rev-vdW-DF2 predicts that ordered GaSe0.75S0.25 [P3m1] has a calculated band gap of 0.70 eV.

PBE0 gives Cd5SSe2Te2 [Imm2] a calculated band gap of 1.93 eV.

Experiment gives unstrained ZrBaO3 (Pm-3m) a band gap of 4.93 eV (powder, diffuse reflectance). vdW-DF-cx predicts that ZrBaO3 [I4/mcm] (-0.5% uniaxial deformation along [001]) has a calculated band gap of 3.28 eV.

HSE06 predicts that ordered Hf0.5Zr0.25Ti0.25O2 [P-42m] (under biaxial strain of -1.5% in the (001) plane) has a calculated band gap of 5.17 eV.

PBE0@PBE gives InGaAl2S6 [Pm] a calculated band gap of 3.31 eV.

As measured, KTa0.5Nb0.5O3 (alloy) has a band gap of 3.6 eV. PBEsol predicts that ordered KTa0.5Nb0.5O3 [Pm] has a calculated band gap of 1.96 eV.

AM05 gives Ru2WTa [Pmmm] (at a pressure of 20 GPa) a calculated band gap of 0.00 eV.

RPBE gives a nanosheet of CdF2 (uniaxial strain of +0.8% parallel to the shortest primitive vector) a calculated band gap of 3.96 eV.

r2SCANh predicts that TiCa2SiO6 [Fm-3m] has a calculated band gap of 3.76 eV.

PBE gives Zr3NbO8 [Pmmm] a calculated band gap of 0.00 eV.

HSE06@PBE predicts that ordered W0.5Mo0.5Te2 [P-3m1] (under biaxial strain of -0.75% in the (0001) plane) has a calculated band gap of 1.08 eV.

PBE gives ordered AgAl0.5In0.5Te2 [I-4] (under biaxial strain of +1.6% in the (001) plane) a calculated band gap of 0.49 eV.